Formula; Symmetry; lab value; Functional; Result
SbO₂H₅Cl₆; C2/c, monoclinic; -; r2SCAN+D4; volume 17 Å^3/atom
KUCu2P2; P-3m1; -; DFT-PBE; calculated band gap 0.0 eV
VF₃; P2₁/c, monoclinic; -; DFT-r2SCAN; magnetization M 0.5 μB/atom
BeS2O7; P-421m; -; r2SCAN+rVV10; magnetization M 0.0 μB/atom
CsLuZn3Te5; R3m; -; DFT-r2SCAN; "ρ_calc 5.84 g/cm^3; formation energy ΔEcp relative to the most competing phases 37 meV atom⁻¹; cohesive energy Ec 3.02 eV per atom"
KClO₄; I4₁/a, tetragonal; KClO4 (Pnma): volume = 14.80 Å³/atom (120 K, diffraction); DFT-r2SCAN; volume 15 Å^3/atom
Sc2OsB; R-3m; -; DFT-r2SCAN; magnetization M 0.0 μB/atom
Zr₂BrCl₃; P6̄m2, hexagonal; -; HSEsol; magnetization M 0.0 μB/atom